Computed values

Experiment gives ZrTiO4 (alloy, Pbcn) a band gap of 3.65 eV (diffuse reflectance at room temperature). With GGA-PBEsol, we obtain for ZrTiO4 [Pnc2] a calculated E$_{gap}$ of 3.15 eV.
With GGA-PBEsol, we obtain for monoclinic ScInN$_{2}$ [Cm] (uniaxial [100] strain of -1.2%) a calculated E$_{gap}$ of 0.86 eV.